Simulation summary

r²SCAN predicts that Cu₂O₄ScY (space group P3̄m1) (-3.6% biaxial (0001) strain at constant perpendicular cell length) has an average nearest-neighbor distance of 1.887 angstrom, a minimum first-shell distance around Y of 2.195 angstrom and a distance from Y to its farthest first-shell neighbor of 2.195 angstrom.
PBEsol gives ordered Mo₀.₅W₀.₅O₃ (space group P4mm) (-2% isotropic strain within the (001) plane) an E_strain of 14.91 meV atom⁻¹ and an avg. in-plane stress (+ = tension) of -8.165 GPa.
PBEsol gives C₃N₂Ti₃V₂ (space group I4/mmm) a lowest q = 0 optical phonon frequency ν_opt (minus sign if imaginary) of 166.8 cm⁻¹.
r²SCAN+D3(BJ) predicts that Br₂I₂Ti (space group Cmmm) (applied [001]–[100] shear of +5.4%) has a calculated E_gap of 0.45 eV.
HSE06 gives AsBa₄Hg₂P₃ (space group P1) (ordered Cm structure with 31% unlike-atom pairs) an average volume per atom of 31.4 Å3/atom.
MACE-MPA-0 (machine-learned potential) predicts that In₄NP₂Sb (space group P3m1) (ordered P3m1 structure with 30% unlike-atom pairs) has a relative energy vs. the P3m1 ordering with 40% heteroatomic pairs of 0.156 meV atom⁻¹.
MACE-MPA-0 (machine-learned potential) gives Co2Pb5 (space group R-3m) a B_0 of 51 GPa.
HSE12 gives In2Ga2BAs5 (space group C2) a calculated E_gap of 0.91 eV.
PBEsol gives L12 GeMn₃ (space group Pm3̄m) a C12 of 202.0 GPa, a C44 of 140.3 GPa, a largest atomic spin magnetic moment of 1.672 Bohr magnetons, a Hill-averaged Poisson ratio of 0.357, a longitudinal acoustic velocity (polycrystalline average) of 6.014 km s⁻¹ and a S-wave velocity of the polycrystalline material of 2.834 km s⁻¹. In experiments on it, the ordered moment is 0.87 μB (powder, for Mn, saturation magnetisation per Mn).
SevenNet-0 (machine-learned potential) predicts that Cu₃NbV₂ (space group P4/mmm) has a G_Hill of 38.30 GPa, an E_VRH of 105.3 GPa, a C11 of 166.6 GPa, a C12 of 112.1 GPa, a C13 of 134.8 GPa and a C33 of 175.1 GPa.
PBEsol predicts that Sn2Te3 (space group P1) has an average volume per atom of 30.8 Å3/atom.
PBEsol predicts that ordered ZnS₀.₈Te₀.₂ (space group I4̄) has an average volume per atom of 20.8 Å3/atom.
GLLB-SC gives CN₂Na₂ (space group C2/m) (+2% isotropic strain within the (001) plane) an effective mass of electrons of 0.70 m_0.
RPA@r²SCAN predicts that B₁₂Zr (space group Fm3̄m) has a formation enthalpy of -0.22 eV/atom.
vdW-DF predicts that CoPd (space group Pmma) (-3% isotropic strain within the (001) plane) has a magnetization M of 1.10 Bohr magnetons per atom. Experiment gives unstrained CoPd (alloy, Fm-3m) a saturation moment per atom of 1.165 μB (magnetic induction).
PBEsol predicts that ordered Mg₀.₆Hg₀.₄S (space group I4̄m2) (at the lattice parameters of Mg₃Hg₂Se₅) has an effective mass of electrons of 0.15 m_0.